How well do first-principles methods describe CsMoO2(PO4) (Fddd)?

### Volume
| source | value | notes |
|---|---|---|
| expt. | 15.39 Å³/atom | diffraction |
| r²SCAN | 15.79 Å³/atom | calculated |